Within hybrid DFT (HSE06), trigonal HgZnSeTe (space group P3m1) (with the lattice vectors of CdZnSeTe) is found to have a theoretical min. direct gap of 0.572 eV. Within GW (G0W0@PBE), h-BN (space group P63/mmc) (+1% uniaxial strain along [0001]) is found to have a theoretical min. direct gap of 5.207 eV. In experiments on BN (hexagonal (layered), P63/mmc), the smallest direct gap is 6.42 eV (film, 300 K, photocurrent excitation spectroscopy). Within DFT (PBE), rhombohedral GeSi$_5$C$_5$Sn (space group R3) (under biaxial strain of -2% in the (0001) plane) is found to have a theoretical min. direct gap of 1.990 eV. monoclinic Bi$_2$TaNbO$_8$ (space group Pm) was studied in HSE06@PBE, where its theoretical min. direct gap equals 4.073 eV. Mg3Zn5O8 (space group Cm) was studied in HSE06@PBE, where its theoretical min. direct gap equals 3.389 eV. tetragonal Al$_3$P$_2$As (space group I$\bar{4}$m2) was studied in hybrid DFT (HSE06), where its theoretical min. direct gap equals 2.641 eV. monoclinic ordered Si$_{0.5}$Ge$_{2.5}$N$_4$ (space group Pm) (under biaxial strain of -1.5% in the (001) plane) was studied in HSE06@PBE, where its theoretical min. direct gap equals 4.183 eV. Within hybrid DFT (HSE06), a two-dimensional structure of MgH$_2$O$_2$ is found to have a theoretical min. direct gap of 4.666 eV.